{"compound": "NbW₂S₃Te₃", "space_group": "Cm", "system": "biaxially strained by +1.2% in the (100) plane", "method": "r2SCAN+D3(BJ)", "unit cell dimension a [Å]": 13.59, "lattice parameter b [Å]": 3.457, "unit cell dimension c [Å]": 10.58, "density [g/cm^3]": 7.570, "average distance from each atom to its closest neighbor [Å]": 2.504, "shortest S nearest-neighbour distance [Å]": 2.380}
{"compound": "Hf₃Sb₂", "space_group": "R-3m", "method": "MACE-MPA-0 (machine-learned potential)", "cell volume per atom [A^3/atom]": 24.2}
{"compound": "UPdSb2", "space_group": "P4/nmm", "method": "r²SCAN", "net spin moment [μ_B/atom]": 0.00}
{"compound": "VNiCoGa", "space_group": "F-43m", "method": "N12", "net spin moment [μ_B/atom]": 0.24}
{"compound": "zinc metagermanate ilmenite", "system": "sheared by +1.5% between the [0001] and [1-100] axes", "method": "AK13", "remark": "doubtful", "harmonic mean of the directional hole effective masses [m_e]": 2.334}
{"compound": "Mg2NiO4", "space_group": "Cmmm", "system": "on the lattice of Mg2PdO4", "method": "LDA", "remark": "doubtful", "electron band mass [m_e]": 1.22}
{"compound": "Al7As4Sb3", "space_group": "R3", "system": "+2.4% uniaxial strain along [0001]", "method": "PBEsol", "computed direct gap Eg,dir [eV]": 1.328}
{"compound": "Fe₇Ru", "space_group": "Fm-3m", "method": "HSE06", "net spin moment [μ_B/atom]": 2.91}
{"compound": "Ba₂InAl", "space_group": "R3m", "method": "r²SCAN", "density [g/cm^3]": 3.843, "average distance from each atom to its closest neighbor [Å]": 3.192, "unit cell dimension a [Å]": 4.721, "unit cell dimension c [Å]": 27.96, "average In-site bond length (3 nearest neighbors) [Å]": 2.726}
{"compound": "alpha-SnS", "space_group": "Pnma", "system": "+1.6% biaxial strain in the (001) plane, other dimensions held", "method": "LC-ωPBE", "computed direct gap Eg,dir [eV]": 6.140, "measured": "unstrained SnS (alpha-SnS, orthorhombic Pnma): smallest direct gap = 1.3 eV (single crystal, 300 K, spectroscopic ellipsometry)"}
{"compound": "Y2O2Te", "space_group": "I4/mmm", "method": "HSE06", "computed VBM–CBM gap [eV]": 1.66}
{"compound": "LaAsO₃", "space_group": "R3m", "method": "PBEsol", "minimum optical phonon frequency ω_min at the Γ point (imaginary modes negative) [1/cm]": 110.9, "average ε∞": 3.461, "directionally averaged long-wavelength refractive index": 1.861, "linear birefringence (e-ray index minus o-ray index)": -0.086}